DFT results

| Crystal | Symmetry | System | measured | Method | Remark | Result |
|---|---|---|---|---|---|---|
| monoclinic HfO2 | P21/c | at 4 GPa | HfO2 (P21/c) at ambient pressure: highest zone-centre phonon = 773 cm⁻¹ (Raman scattering) | DFT-r2SCAN | without LO-TO splitting | highest zone-center phonon frequency 792 cm⁻¹ |
| PdBaTe | F-43m, No. 216 | - | - | PET-OMat-S (machine-learned potential) | - | volume 31.1 Å³ per atom |
| Zr2CSb | P63/mmc, No. 194 | - | - | CHGNet 0.3.0 (machine-learned potential) | - | lowest optical phonon at the zone centre (negative if imaginary) 23.94 cm⁻¹ |
| Cd3ZnSSe2Te | P1, No. 1 | - | - | DFT-PBEsol | - | formation energy -0.55 eV per atom |
| ordered In0.75Al0.25P | P3m1, No. 156 | - | - | GFN1-xTB (tight binding) | - | volume 25.2 Å³ per atom |
| PdBaGe3 | I4mm, No. 107 | uniaxially strained by -3% along [110] | - | optB88-vdW | - | volume 22.4 Å³ per atom |
| TiZrPb2O6 | Cm, No. 8 | - | - | DFT-HSE06 | - | computed smallest direct gap 3.926 eV |
| Sc2SbTe | P-6m2, No. 187 | - | - | DFT-PBEsol | - | lowest optical phonon at the zone centre (negative if imaginary) 118.8 cm⁻¹; resistivity from phonons at 300 K (in the basal plane) 24.94 μΩ cm; resistivity from phonons at 300 K (along c) 17.77 μΩ cm; electron-phonon coupling constant λ 0.181; electrons' mean free path at 300 K 9.891 nm |
| stannite-type SnCoCu2S4 | - | - | - | DFT-r2SCAN | not the ground state | net magnetic moment 0.38 μB per atom |
| PtCu3 | R-3m, No. 166 | - | - | PET-OMat-S (machine-learned potential) | - | volume 13.1 Å³ per atom |
| Sc2Sr2O5 | C2/m, No. 12 | in the Ba2Sc2O5 lattice | - | DFT-r2SCAN | - | lowest optical phonon at the zone centre (negative if imaginary) 59.04 cm⁻¹; mean electronic relative permittivity 3.568; long-wavelength refractive index (mean over directions) 1.889 |
| SnNi4SiO8 | F-43m, No. 216 | pressurized to 8 GPa | - | SevenNet-l3i5 (machine-learned potential) | - | volume 10.0 Å³ per atom |